Calculated properties

willemite-II silicon nitride, at 12 GPa; SevenNet-0 (machine-learned potential) (remark: without LO-TO splitting); highest zone-center phonon 972 cm-1 [lab value: Si3N4 (beta, P63/m) at ambient pressure: highest zone-centre phonon = 1045 cm⁻¹ (ceramic, 300 K, micro-Raman)]
antimony sulfobromide (Pnma), +1.5% biaxial strain in the (001) plane; HSE06@PBE; calculated band gap 2.25 eV [lab value: unstrained SbSBr (SbSI type, Pnma): band gap = 2.22 eV]
ScCu3In2O6 (C2/m), +1% uniaxial strain along [010]; DFT-PBEsol; longest distance from O to its first shell of neighbours 1.826 Å; mean transverse strain -0.249 %
TiNiSi4 (R-3m), +0.5% uniaxial strain along [11-20]; MACE-MPA-0 (machine-learned potential); volume 14.8 Å³/atom
platinum, at 3 GPa; SCAN; density of states within about 0.2 eV of the Fermi level 1.575 states/eV per atom; mean Fermi velocity 4.720 10⁵ m/s
ordered PbZr0.5Hf0.5O3 (P4mm); DFT (r2SCAN); calculated band gap 2.65 eV
WZ gallium arsenide, -3% biaxial strain in the (0001) plane; Tersoff (force field); energy relative to the unstrained cell 18.52 meV/atom; mean in-plane stress, positive in tension -4.543 GPa
ZnSnPAs (I212121); PBE+D3(BJ) (remark: doubtful: it includes the strain energy of another functional's geometry); formation energy -0.15 eV/atom
cubic perovskite barium stannate; GW (G₀W₀@PBE); calculated band gap 1.35 eV [lab value: band gap = 2.95 eV (cubic perovskite, single crystal, optical transmission)]
TlAlPAs (Pmm2); DFT-PBE; bulk modulus 56 GPa
Ba2TiSnO6 (P4/mmm), -3% biaxial strain in the (001) plane; DFT-PBE; calculated smallest direct gap 2.884 eV
8H-SiC (P63mc); DFT-PBEsol; volume 10.4 Å³/atom [lab value: volume = 10.34 Å³/atom (8-layer polytype, diffraction)]
CuMnSb (I-4m2), +2% uniaxial strain along [110]; DFT-PBE; mean transverse strain -0.767 %
Al3NPAs (P3m1), +2% biaxial strain in the (0001) plane, other dimensions held; DFT-PBEsol; energy relative to the unstrained cell 8.735 meV/atom; mean in-plane stress, positive in tension 3.944 GPa
Co9Ag2Cu (Pm), +4.5% shear strain between [100] and [010]; DFT-PBEsol; magnetic moment 1.20 μB/atom
Ca2ZnBi2 (Ibam); PET-MAD-S 1.6 (machine-learned potential); shear modulus (Hill average) 19.13 GPa; Young's modulus (Hill average) 48.70 GPa; Poisson's ratio (Hill average) 0.273; longitudinal speed of sound in a polycrystal 3.125 km/s; transverse speed of sound in a polycrystal 1.747 km/s; elastic Debye temperature 186.7 K
Hg3S2Se (Imm2); DFT-PBEsol (remark: without LO-TO splitting); highest zone-center phonon 272 cm-1
AlBN2 (R3m); DFT-PBEsol; volume 8.2 Å³/atom
CoPt (Pm-3m); DFT-PBEsol; formation energy 0.12 eV/atom [lab value: CoPt (P4/mmm): formation enthalpy = -25 kJ/mol, or -0.13 eV/atom (thermochemical compilation)]
CoNiSi2 (Pmn21), -1% biaxial strain in the (001) plane; PET-MAD-S 1.6 (machine-learned potential); energy relative to the unstrained cell 2.321 meV/atom; mean in-plane stress, positive in tension -3.223 GPa
Ge2SbGaTe5 (P3m1), -1.5% biaxial strain in the (0001) plane; DFT (LDA); density of states within about 0.2 eV of the Fermi level 0.325 states/eV per atom
WSeTe, atomically thin sheet, +2% uniaxial strain in its plane, at right angles to a shortest lattice vector, other dimensions held; DFT-PBEsol; electron effective mass 0.31 m_e
lithium hexafluorozirconate (P-31m), +1% biaxial strain in the (0001) plane, other dimensions held; DFT (LDA) (remark: doubtful); electron effective mass 4.34 m_e
Li8S3O (Pm-3m); RPBE; hole mass (harmonic mean over directions) 0.835 m_e